Calculated properties

Within r²SCAN+rVV10, AgGeSb2 in Pm, no. 6 is found to have a formation energy of 0.06 eV/atom.

Within r²SCAN+rVV10, ZnLa2O4 in P212121, no. 19 (no spin) is found to have a formation energy of -3.08 eV/atom.

FeLi3N2 in Cmce, no. 64 was studied in r²SCAN, where its formation energy equals -0.56 eV/atom.

Within r²SCAN+rVV10, ZrAu2OSe4 in P21/m, no. 11 is found to have a formation energy of -0.99 eV/atom.

Gd2Ni2O5 in P21/m was studied in r²SCAN, where its formation energy equals -2.50 eV/atom.

TiCr2AlN4 in P4/mmm, no. 123 was studied in r²SCAN, where its formation energy equals -1.24 eV/atom.

Within r²SCAN+rVV10, ScAs3S6 in P21, no. 4 is found to have a formation energy of -0.60 eV/atom.

Within r²SCAN, NbSnSrN3 in P21/m, no. 11 is found to have a formation energy of -0.86 eV/atom.

AlGe3N5 in C2/m, no. 12 was studied in r²SCAN, where its formation energy equals -0.43 eV/atom.

Ir2Sc6B in Immm, no. 71 was studied in r²SCAN, where its formation energy equals -0.69 eV/atom.

Within r²SCAN, AuCs in I41/acd, no. 142 is found to have a formation energy of -0.32 eV/atom.

NiBe4O5 in Pmn21, no. 31 was studied in r²SCAN+U, where its formation energy equals -2.62 eV/atom.

Within r²SCAN+rVV10, InCuBi2O6 in P2/m, no. 10 is found to have a formation energy of -1.25 eV/atom.

Within r²SCAN+rVV10, Bi2Ta2O in P1, no. 1 is found to have a formation energy of -0.79 eV/atom.

PdCoSr in P21/m, no. 11 was studied in r²SCAN, where its formation energy equals -0.34 eV/atom.

Within r²SCAN+rVV10, Y2MgS4 in Cmmm is found to have a formation energy of -2.12 eV/atom.

Within r²SCAN, BaC2 in Cmcm is found to have a formation energy of -0.01 eV/atom. Measurements on BaC2 (I4/mmm) find a formation enthalpy of -17.7 kcal/mol, or -0.256 eV/atom (298 K).

Within r²SCAN, AlCr2VC2 in P63/mmc, no. 194 is found to have a formation energy of -0.30 eV/atom.

La2Zr2O7 in Fd-3m was studied in r²SCAN, where its formation energy equals -3.80 eV/atom. As measured, it has a formation enthalpy of -4102 kJ/mol (powder, 298 K, high-temperature oxide melt drop solution calorimetry).

Within r²SCAN+rVV10, Mn2Sc2Se5 in P2/c is found to have a formation energy of -1.49 eV/atom.

TiAgLi4Si2O9 in P4mm, no. 99 was studied in r²SCAN, where its formation energy equals -2.48 eV/atom.

Within r²SCAN+rVV10, Y2CaS4 in I-4m2, no. 119 is found to have a formation energy of -2.26 eV/atom.

Hf3AlN5 in R-3m, no. 166 was studied in r²SCAN, where its formation energy equals -1.68 eV/atom.

Within r²SCAN+rVV10, GeTeSe in Pmmn, no. 59 is found to have a formation energy of -0.10 eV/atom.